| compound | space group | case | expt. | theory | average volume per atom [Å^3/atom] |
|---|---|---|---|---|---|
| FeErLu2 | Pnma | - | - | DFT (PBE) | 23.8 |
| ordered Si0.75Ge0.25O2 | Pmmm | - | - | DFT (r2SCAN) | 8.2 |
| Ti2WHfO8 | Pm | under biaxial strain of -0.5% in the (001) plane | - | vdW-DF-C09 | 11.1 |
| cubic perovskite monostrontium ruthenate | - | - | SrRuO3 (Pnma): volume = 12.08 Å³/atom (diffraction) | DFT (PBE) | 12.5 |
| TiSi3O8 | C2/m | - | - | SevenNet-0+D3(BJ) (machine-learned potential) | 8.5 |
| manganous sulfide | P6_3/mmc | at p = 2 GPa | MnS (F-43m) at ambient pressure: volume = 21.95 Å³/atom (diffraction) | DFT (PBEsol) | 12.2 |
| ordered Cs0.25Rb0.75H | Pm-3m | -0.75% uniaxial deformation along [110] | - | PET-OMat-S+D3(BJ) (machine-learned potential) | 27.6 |
| R8 germanium | - | - | Ge (Fd-3m): volume = 22.63 Å³/atom (diffraction) | MACE-MPA-0 (machine-learned potential) | 21.6 |
| ordered In0.75Ga0.25P | P-43m | - | - | PET-OMat-S (machine-learned potential) | 25.0 |
| CdZn5Se6 | P3m1 | - | - | PET-OMAD-S (machine-learned potential) | 23.3 |
| W3V | Cmmm | under biaxial strain of +1.6% in the (010) plane | - | DFT (PBEsol) | 15.3 |
| MnCaN2 | P6_3/mmc | magnetic ordering: ferromagnetic | - | DFT (PBE) | 10.9 |